DFT results

DFT (LDA) predicts that PbMg$_2$O$_4$ (#227) has a volume of 11.5 Å^3/atom.
RPBE gives Sn2GeSiO8 (Cmm2) a volume of 11.1 Å^3/atom.
DFT-PBEsol gives NiHfSi$_2$ (#31) a volume of 13.8 Å^3/atom.
PET-OMat-S (machine-learned potential) predicts that ordered CdS$_{0.5}$Se$_{0.5}$ (#26) has a volume of 28.0 Å^3/atom.
MEAM (force field) predicts that CuCo$_2$ (#164) has a volume of 11.4 Å^3/atom.
DFT-PBEsol predicts that SbSeI (Pnma) has a volume of 33.3 Å^3/atom. Experimentally, SbSeI (Pnma) has a volume of 31.15 Å³/atom (diffraction).
rigid-ion Morse (force field) predicts that monoclinic ZrO$_2$ has a volume of 11.8 Å^3/atom. Measurements on it find a volume of 11.74 Å³/atom (diffraction).
DFT-PBEsol gives InAl3GaSb5 (Pm) a volume of 30.2 Å^3/atom.